KNaNb₂O₆ (space group No. 123) (1 + 1 superlattice) was studied in DFT-r2SCAN, where its volume equals 12.5 Å³/atom.
Sc4Mn2Fe2Si3Ge (space group Pm) (4 + 4 superlattice) was studied in DFT-PBEsol, where its volume equals 14.8 Å³/atom.
Within DFT-HSE06, LaCoInGaBi (space group No. 47) (1 + 1 superlattice) is found to have a volume of 23.9 Å³/atom.
Mo4C3 (space group R-3m) was studied in DFT (LDA), where its volume equals 11.0 Å³/atom.
Within DFT-HSE06, YSiGe (space group No. 119) (1 + 1 superlattice) is found to have a volume of 20.4 Å³/atom.
Cd₂SiGeN₄ (space group No. 82) (3 + 3 superlattice) was studied in DFT-r2SCAN, where its volume equals 12.5 Å³/atom.
Within PET-MAD-S 1.6 (machine-learned potential), In₄HgSeTeS (space group No. 10) (3 + 3 superlattice) is found to have a volume of 26.2 Å³/atom.
Within SevenNet-l3i5 (machine-learned potential), Mg₄Y₆AlZn (space group No. 10) (1 + 1 superlattice) is found to have a volume of 25.8 Å³/atom.
Within DFT-PBEsol, KAlO₂ (space group No. 194) is found to have a volume of 11.1 Å³/atom. Experiment gives KAlO2 (Pbca) a volume of 14.35 Å³/atom (300 K, diffraction).
Within DFT-r2SCAN, BaCoRhAsP (space group No. 21) (2 + 2 superlattice) is found to have a volume of 19.6 Å³/atom.
Within DFT-PBEsol, fluorite-type SnO2 (space group Fm-3m) is found to have a volume of 11.0 Å³/atom. Experimentally, SnO2 (P42/mnm) has a volume of 11.91 Å³/atom (diffraction).
Within DFT-HSE06, TiIrRh (space group No. 13) (2 + 2 superlattice) is found to have a volume of 14.2 Å³/atom.
Within DFT-PBEsol, ZrNbFe (space group No. 123) (1 + 1 superlattice) is found to have a volume of 16.2 Å³/atom.
BaSrCd₂Sb₄ (space group No. 99) (3 + 3 superlattice) was studied in PET-OMAD-S (machine-learned potential), where its volume equals 29.6 Å³/atom.
Sc₃BiSeS (space group No. 59) (2 + 2 superlattice) was studied in SevenNet-l3i5 (machine-learned potential), where its volume equals 21.7 Å³/atom.
MoWB₂O₈ (space group No. 81) (1 + 1 superlattice) was studied in OFR2 (remark: doubtful: the cell isn't fully relaxed), where its volume equals 14.1 Å³/atom.
Ca₆SiGeO₂ (space group No. 123) (1 + 1 superlattice) was studied in HSE03, where its volume equals 21.0 Å³/atom.
Within PET-OMat-S (machine-learned potential), MgSnSe2 (space group P4/nmm) (2 + 2 superlattice) is found to have a volume of 24.9 Å³/atom.
Within DFT-PBEsol, CrFeSiGe (space group No. 129) (1 + 1 superlattice) is found to have a volume of 11.6 Å³/atom.
TaTiW₂ (space group No. 51) (4 + 4 superlattice) was studied in DFT-r2SCAN, where its volume equals 16.4 Å³/atom.
AgAuZnGeTe₄ (space group No. 82) (1 + 1 superlattice) was studied in optPBE-vdW, where its volume equals 31.7 Å³/atom.
Zr₂TiSnS₂Se₆ (space group No. 8) (2 + 2 superlattice) was studied in rVV10, where its volume equals 24.9 Å³/atom.
Within PET-OMat-S (machine-learned potential), TaRhCuNi₃ (space group No. 160) is found to have a volume of 12.4 Å³/atom.
Within DFT-HSE06, CrMoP2 (space group P-6m2) (2 + 2 superlattice) is found to have a volume of 13.0 Å³/atom.
Within DFT-PBEsol, CoPdB2 (space group Pmc21) (1 + 1 superlattice) is found to have a volume of 8.9 Å³/atom.
YGe₂ (space group No. 141) was studied in DFT-HSE06, where its volume equals 21.6 Å³/atom.
Within PET-OMat-S (machine-learned potential), InTe (space group No. 194) is found to have a volume of 31.5 Å³/atom. In the lab, InTe (Fm-3m) shows a volume of 29.22 Å³/atom (diffraction).
Within MACE-MPA-0 (machine-learned potential), YNi₂Si₂ (space group No. 129) is found to have a volume of 15.0 Å³/atom. In experiments on YNi2Si2 (I4/mmm), the volume is 14.97 Å³/atom (diffraction).
Within SevenNet-l3i5 (machine-learned potential), BaSrAu₂Si₂ (space group No. 187) (3 + 3 superlattice) is found to have a volume of 26.5 Å³/atom.
FeN₂ (space group No. 58) was studied in DFT-PBEsol, where its volume equals 7.4 Å³/atom.
Within DFT-PBEsol, YS₂ (space group No. 71) is found to have a volume of 21.7 Å³/atom.
Within DFT-PBEsol, HfZrCS (space group No. 187) is found to have a volume of 14.8 Å³/atom.